We ran r2SCAN meta-GGA on α-cristobalite germanium dioxide in P4_12_12 (+1.5% uniaxial strain parallel to [100]) and found that its εs is 5. When unstrained GeO2 (phase not stated) is measured, the static permittivity is 7.44 (in the basal plane, 298 K, infrared).
We ran GGA-PBEsol on Mg2ZnN2 in C2/m (remark: doubtful) and found that its εs is 13.
When 15R-zinc sulfide (+1.2% uniaxial strain parallel to [11-20]) is calculated with r2SCAN meta-GGA, the εs is 8. As measured, unstrained ZnS (F-43m) has a static permittivity of 8.9 (300 K, oscillator fit to infrared reflectivity).
We ran r2SCAN meta-GGA on zinc hexafluorosilicate in R-3 and found that its εs is 6.
We ran r2SCAN meta-GGA on beta-SbO2 in C2/c and found that its εs is 19. In experiments on SbO2 (Pna21), the static permittivity is 10.1 (at about 2 MHz).
We ran r2SCAN meta-GGA on Y3ScO6 in R-3 (under uniaxial strain of +2% in the [11-20] direction, other dimensions fixed) and found that its εs is 14.
We ran GGA-PBEsol on MgZn5Se6 in Cm and found that its εs is 10.
When CsTlTe in P3m1 is calculated with GGA-PBEsol, the εs is 11.
When orthorhombic perovskite yttrium indium oxide ((010)-plane biaxial strain: -0.8%) is calculated with r2SCAN meta-GGA, the εs is 25. Experiment gives unstrained YInO3 (P63cm) a static permittivity of 10 (295 K, impedance spectroscopy).
We ran r2SCAN meta-GGA on Fr2NbSeCl5 in I4mm (-3% uniaxial strain parallel to [001]) and found that its εs is 6.
We ran r2SCAN meta-GGA on NaCd2InSe4 in I-42m and found that its εs is 9.
When Li2RaSiS4 in I-42m is calculated with r2SCAN meta-GGA, the εs is 9.
When CaIn2SnO6 in R3 (under biaxial strain of +1.5% in the (10-10) plane, other dimensions fixed) is calculated with r2SCAN meta-GGA, the εs is 12.
When Mg2CdZnO4 in Cm is calculated with r2SCAN meta-GGA, the εs is 8.
When MgGa2O4 in Cmcm is calculated with r2SCAN+D4, the εs is 26. Experimentally, MgGa2O4 (alloy, Fd-3m) has a static permittivity of 9.4 (microwave Hakki-Coleman resonator).
When InGa6P7 in I-4m2 is calculated with GGA-PBEsol, the εs is 13.
We ran GGA-PBEsol on Ba2Ta2O7 in C2/m and found that its εs is 11.
We ran r2SCAN meta-GGA on MgAg2GeS4 in I-42m and found that its εs is 8.
We ran GGA-PBEsol on Mg2CdSe2Te in Cmc2_1 (-2% uniaxial strain parallel to [100]) and found that its εs is 9.
When strontium arsenide in P-3m1 is calculated with GGA-PBEsol (remark: doubtful), the εs is 18.
When InPS3Se in P1 is calculated with GGA-PBEsol, the εs is 10.
We ran GGA-PBEsol on BaSrMgAs2 in Cmc2_1 (external pressure of 2 GPa) (remark: doubtful) and found that its εs is 16.
When Sr2CdSe2F2 in P-4m2 is calculated with r2SCAN meta-GGA, the εs is 11.
We ran GGA-PBEsol on K2MgGeSe3S in Cm and found that its εs is 9.